At the r²SCAN level, hexagonal MoRe3 in P6_3/mmc, #194 shows a density ρ of 18.17 g/cm³, an E_coh of 6.92 eV per atom and a D(EF) of 1.065 per eV per atom. According to r2SCAN+D4, rhombohedral SiAs in R3m, #160 has a net magnetic moment μ of 0.0 μB per atom. According to r²SCAN, orthorhombic SrTi2O5 in Cmcm, #63 has a net magnetic moment μ of 0.0 μB per atom. When CuGaTe2 (I-42d) is measured, the formation enthalpy is -168.2 kJ/mol. At the r2SCAN+rVV10 level, chalcopyrite CuGaTe2 in I-42d, #122 shows an E_form of -0.3 eV per atom. At the r²SCAN level, the (100) surface plane of monoclinic Ba2Pb in C2/m, #12 shows an ionisation energy of 2.0 eV. At the GW (G0W0 from r2SCAN) level, BO in Pnnm (start: r²SCAN) shows a calculated Eg of 5.8 eV. Experimentally, KSiH3 (Pnma) has a volume of 16.26 Å³/atom (diffraction). According to HSEsol, orthorhombic KSiH3 in Pnma, #62 has a volume of 15 Å³/atom. At the r²SCAN level, CaAl2SiS6 in Cmce shows a volume of 23 Å³/atom.